According to HSE06@PBE, Sr2HfSnO6 in I4/m has a computed direct band gap of 6.007 eV.

According to DFT-LDA, ferroelectric orthorhombic hafnium oxide(100) surface (film thickness 5.3 Å) (remark: doubtful: the cells may differ in a second way, such as a distortion that only some of them made, so their differences needn't come from the stated change) has a computed direct band gap of 3.860 eV. Experiment gives bulk HfO2 (monoclinic, P21/c) a smallest direct gap of 5.61 eV (powder, 300 K, diffuse reflectance).